DFT results

crystal & symmetry & case & method & remark & result & measured \\
\hline
MgO2Zn(010) surface & C2/m, No. 12 & 4.5 Å thin film & PW91 & doubtful: it includes the strain energy of another functional's geometry & surface energy per unit area 2.15 J m-2 & - \\
HfSe2 & P-3m1, No. 164 & at a (0001) biaxial strain of -0.5% & DFT-HSE06 & - & calculated maximum bandgap in the neighbourhood of the Fermi energy 0.881 eV; calculated HOMO-LUMO gap 0.881 eV & unstrained HfSe2 (P-3m1): band gap = 1.1 eV \\
C2Ge3Si3Sn2(010) surface & Cm, No. 8 & 7.5 Å thin film & DFT-PBE & - & density of electronic states g(E) within roughly 0.2 eV on either side of the Fermi level 0.166 states/eV per atom & - \\
bcc Fe & Im-3m & (001) surface, 8.5 Å film & DFT-PBE & - & magnetic moment 2.67 μ_B/atom & - \\
Ge3N8Zr3 & R-3m, No. 166 & C-for-N substitution (CN) (next to 3 Ge and 1 Zr), 1/16 substitution & WC & - & calculated maximum bandgap in the neighbourhood of the Fermi energy 0.942 eV; calculated HOMO-LUMO gap 0.000 eV & - \\
fluorite-type NiSi2 & - & Bi-for-Si substitution (BiSi), 1/16 substitution & DFT-PBE & - & unit-cell edge length a 5.551 angstrom; average of the 4 shortest interatomic distances from the doping site 2.547 angstrom; atomic volume change ΔΩ/Ω0 6.040 % & - \\
B2 YAu & Pm-3m & - & DFT-PBE & - & cell volume per atom 23.4 Å3/atom & volume = 22.54 Å³/atom (diffraction) \\
PtSe4Sn & C2/m, No. 12 & sheet, 2 layers thick & DFT-PBE & - & E_vac − E_CBM 4.79 eV & - \\
BrCl2CsCu & Cmcm, No. 63 & - & PET-OMat-S (machine-learned potential) & - & cell volume per atom 30.9 Å3/atom & - \\
theta-Al2O3(100) surface & - & 5.8 Å thin film & BLYP & - & E_vac − E_CBM 2.46 eV & Al2O3 (phase not stated): electron affinity = 1 eV \\
GeSi9 & R3m, No. 160 & neutral Si vacancy (VSi) (site 8 of 9), supercell of 30 atoms & DFT-PBEsol & - & average outward relaxation of the first-neighbor shell around the defect -0.571 angstrom; greatest distance moved by any host atom 2.014 angstrom & - \\
CsF2Na & R-3m, No. 166 & - & DFT-PBE & - & elastic stiffness coefficient c33 51.54 GPa; elastic stiffness coefficient c44 15.22 GPa; ν_VRH 0.336; polycrystalline longitudinal elastic wave velocity vl 3.203 km/s; transverse sound velocity vt of the polycrystalline aggregate 1.594 km/s; Debye temperature (elastic) 195.8 K & - \\